Computed values

formula; space group; case; measured; method; remark; volume [Å³ per atom]
baddeleyite (ZrO2); -; (010)-plane biaxial strain: -1%; unstrained ZrO2 (P21/c): volume = 11.70 Å³/atom (diffraction); GGA-PBE; -; 11.9
fcc Ir; Fm-3m; -; volume = 14.15 Å³/atom (diffraction); DFT-LDA; -; 13.8
In6Se7; P21/m; at 1.5 GPa; In6Se7 (P21) at ambient pressure: volume = 25.55 Å³/atom (diffraction); PET-OMat-S (machine-learned potential); -; 26.0
Sn3Ge5C2; Imm2; +1.5% biaxial strain in the (001) plane; -; MACE-MPA-0 (machine-learned potential); -; 21.6
Hf2ZrTaO8; Pmm2; -; -; MACE-MPA-0 (machine-learned potential); -; 11.2
Ga2Al4PAs5; Cm; -; -; GGA-PBEsol; -; 22.4
AlB2N3; Cm; at a pressure of 6 GPa; -; rev-vdW-DF2; -; 8.7
anatase (TiO2); -; -; volume = 11.37 Å³/atom (298 K, diffraction); rigid-ion Morse (force field); -; 11.4
CrGe2S3; Immm; -2.4% [001] uniaxial strain; -; SevenNet-l3i5 (machine-learned potential); doubtful: it relaxed to a cell whose proportions differ from the given one's by over 8%; 18.4
Li2SrSiO4; P3121; -; -; PET-OMat-S+D3(BJ) (machine-learned potential); -; 11.3
Sn2Ge2SSe3; Pm; -; -; rev-vdW-DF2; -; 24.9
ScLuO3; P3m1; -2% [1-100] uniaxial strain; -; GGA-PBEsol; -; 11.6